Mo7Ni (Im-3m, cubic) by PBEsol -> min. optical phonon freq. at Γ (imag. as negative) -65.47 cm^-1
ordered Mg0.2Zn0.8S0.2Se0.8 (I-4m2, tetragonal) by PBEsol -> compression modulus 64 GPa
TiVSi (P4/nmm) by mBEEF -> cell volume per atom 14 Å^3/atom
Zr2CoGe (P21/m), +0.5% biaxial strain in the (010) plane by PET-OMat-S (machine-learned potential) -> cell volume per atom 18 Å^3/atom
Ba2Cr4As4N (Pmmm, orthorhombic), ferromagnetic order by r²SCAN -> formation energy -0.7 eV atom⁻¹
LaRuPbSi (P21/m, monoclinic) by mTASK -> DOS near E_F (about ±0.2 eV) 0.339 states/eV per atom
CdTaNO2 (P4mm, tetragonal) by SevenNet-l3i5 (machine-learned potential) -> min. optical phonon freq. at Γ (imag. as negative) -71.51 cm^-1
CaB2O4 (calcium metaborate) (I4/m, tetragonal) by MACE-MPA-0 (machine-learned potential) -> cell volume per atom 11 Å^3/atom [observed: CaB2O4 (Pccn): volume = 10.35 Å³/atom (diffraction)]